Calculated properties

Compound & Symmetry & Case & Functional & Remark & Result & experiment \\
\hline
SnGe2SiO8 & Pm & -4.5% uniaxial strain along [010] & DFT-PBEsol & - & effective mass of electrons 0.29 m_e & - \\
TaNbN (tantalum niobium nitride) & P3m1 & - & DFT (LDA) & - & density of electronic states g(E) within roughly 0.2 eV on either side of the Fermi level 0.398 states/eV per atom; average Fermi velocity 6.261 10⁵ m/s & - \\
KAuS (potassium gold sulfide) & Cmcm & -2.4% uniaxial strain along [001] & DFT-PBEsol & without LO-TO splitting & highest Γ-point phonon frequency 332 cm-1 & - \\
LaBiAl2O6 (lanthanum bismuth aluminum oxide) & I-42m & - & PBE+D3 & - & cell volume per atom 11 Å^3/atom & - \\
HfSSe & - & sheet & HSE06+SOC & - & calculated E_gap 1.4 eV & - \\
MgCdZn2O4 & P3m1 & +2% uniaxial strain along [11-20] & DFT (LDA) & - & harmonic mean of the directional hole effective masses 0.595 m_e & - \\
W3Mo & C2/m & Immm order & DFT-PBEsol & - & calculated E_gap 0.0 eV & - \\
Cd3SnTe4 (cadmium tin telluride) & Imma & - & TPSS & doubtful: it includes the strain energy of another functional's geometry & formation energy from the elements -0.3 eV atom⁻¹ & - \\
Sc2GeSiO7 & Cm & +0.8% biaxial strain in the (010) plane & DFT-PBE & - & longest Si bond length in the first coordination shell 1.667 Å; lattice strain Δd/d_0 of the (010) planes -0.851 % & - \\
L12 Ni3Mn & Pm-3m & - & DFT-r2SCAN & - & net magnetization 1.4 μ_B/atom & saturation moment per atom 1.1 μB (Cu3Au type, 0 K, ordered) \\
NaScO2 (sodium scandium oxide) & I41/amd & - & MACE-MPA-0 (machine-learned potential) & - & minimum optical phonon frequency ω_min at the Γ point (imaginary modes negative) 107.2 cm-1 & - \\
GaAlSe3 & Cm & - & DFT-PBEsol & - & effective mass of electrons 0.17 m_e & - \\
Ge2Al2O5 & P-3m1 & on the lattice of Ge2Ga2O5 & rVV10 & - & effective mass of electrons 0.82 m_e & - \\
B4 MgO & - & - & GW (G₀W₀@LDA) & - & calculated minimum direct band gap 5.952 eV & MgO (Fm-3m): band gap 7.8 eV (direct) \\
Cu2InAlO4 (copper indium aluminum oxide) & P2/m & - & DFT-PBEsol & - & effective mass of electrons 0.57 m_e & - \\
SnSSe & P-3m1 & +1% biaxial strain in the (0001) plane & HSE06@PBE & - & calculated E_gap 1.4 eV & SnSSe (alloy, P-3m1): band gap 1.59 eV (nanostructure, diffuse reflectance) \\